[LDA] InCuO (Cmme) (remark: doubtful: it includes the strain energy of another functional's geometry): enthalpy of formation = -0.6 eV atom⁻¹
[PBE] In2Ga2AsPSb2 (Pm, no. 6): enthalpy of formation = -0.2 eV atom⁻¹
[PBEsol] HfZr2TiSi8 (Amm2, no. 38): enthalpy of formation = -0.7 eV atom⁻¹
[PBE] L12 PdCu3: enthalpy of formation = -0.1 eV atom⁻¹
[PBEsol] Mg2Zn3S4Se (R3m, no. 160) (remark: doubtful: it includes the strain energy of another functional's geometry): enthalpy of formation = -1.0 eV atom⁻¹
[LDA] Co3Cu3Sn2 (R3m, no. 160): enthalpy of formation = 0.2 eV atom⁻¹
[PBE] Al7GaN8 (P3m1) (remark: doubtful: it includes the strain energy of another functional's geometry): enthalpy of formation = -1.3 eV atom⁻¹
[LDA] SnGeSe2, sheet (remark: doubtful: it includes the strain energy of another functional's geometry): enthalpy of formation = -0.2 eV atom⁻¹
[MACE-MPA-0 (machine-learned potential)] CdZnO2 (P-6m2): enthalpy of formation = -1.2 eV atom⁻¹
[r2SCAN] HfZr5Ti4Si6 (Amm2, no. 38) (remark: doubtful: it includes the strain energy of another functional's geometry): enthalpy of formation = -0.9 eV atom⁻¹
[MACE-MPA-0 (machine-learned potential)] HfMoP (P-62m): enthalpy of formation = -1.0 eV atom⁻¹
[PBE+D3(BJ)] gamma-Zn3P2O8 (remark: doubtful: it includes the strain energy of another functional's geometry): enthalpy of formation = -1.9 eV atom⁻¹; vs experiment: Zn3P2O8 (phase not stated): formation enthalpy = -2899.5 kJ/mol (298 K)
[MACE-MPA-0 (machine-learned potential)] rocksalt lanthanum monosulfide: enthalpy of formation = -2.2 eV atom⁻¹; vs experiment: formation enthalpy = -455 kJ/mol (298 K, thermochemical tables)
[LDA] IrNi3Ge2Si2 (Pm, no. 6): enthalpy of formation = -0.5 eV atom⁻¹
[PET-OMAD-S (machine-learned potential)] CuGaAsCl (I212121, no. 24): enthalpy of formation = -0.2 eV atom⁻¹
[r2SCAN] tetragonal CsPb2Br5 (I4/mcm, no. 140) (remark: doubtful: it includes the strain energy of another functional's geometry): enthalpy of formation = -1.5 eV atom⁻¹
[PET-MAD-S 1.6+D3(BJ) (machine-learned potential)] MgCdZn2Se4 (Pm, no. 6): enthalpy of formation = -1.0 eV atom⁻¹
[PBE] NaNbS3 (R3c): enthalpy of formation = -0.9 eV atom⁻¹
[SevenNet-l3i5 (machine-learned potential)] InCu7O4 (C2/m) (remark: doubtful: it relaxed to a cell whose proportions differ from the given one's by over 8%): enthalpy of formation = -0.5 eV atom⁻¹
[r2SCAN] CoNi3Ge2Si2 (P4mm, no. 99) (remark: doubtful: it includes the strain energy of another functional's geometry): enthalpy of formation = -0.2 eV atom⁻¹
[rVV10] PbSiGe2 (P-4m2, no. 115): enthalpy of formation = 0.2 eV atom⁻¹
[r2SCAN] gold dioxide (AuO2) (Cmcm, no. 63) (remark: doubtful: it includes the strain energy of another functional's geometry): enthalpy of formation = 0.2 eV atom⁻¹
[PBE] quadruple perovskite CaCu3V4O12: enthalpy of formation = -2.0 eV atom⁻¹
[PET-MAD-S 1.6 (machine-learned potential)] Ca3CdF8 (Cmmm, no. 65): enthalpy of formation = -3.8 eV atom⁻¹
[PBEsol] PbSi3Ge4 (P-4m2, no. 115): enthalpy of formation = 0.1 eV atom⁻¹
[TPSS] TiIr3Si3Ge (Pm, no. 6) (remark: doubtful: it includes the strain energy of another functional's geometry): enthalpy of formation = -0.6 eV atom⁻¹
[PBEsol] In6TeO12 (R-3, no. 148): enthalpy of formation = -1.5 eV atom⁻¹
[PBE] TiPd2Mg (P4/mmm, no. 123): enthalpy of formation = -0.6 eV atom⁻¹
[PBEsol] MgLu2S4 (Fd-3m), started as Fd-3m: enthalpy of formation = -1.9 eV atom⁻¹
[MACE-MPA-0 (machine-learned potential)] AlBiO4 (I-4, no. 82): enthalpy of formation = -1.6 eV atom⁻¹
[LAK] divanadium nitride (V2N) (R-3m, no. 166) (remark: doubtful: it includes the strain energy of another functional's geometry): enthalpy of formation = -0.9 eV atom⁻¹; vs experiment: V2N (P-31m): formation enthalpy = -264.5 kJ/mol, or -0.9138 eV/atom (298 K)
[revTPSS] FeCS3 (R-3c) (remark: doubtful: it includes the strain energy of another functional's geometry): enthalpy of formation = 0.1 eV atom⁻¹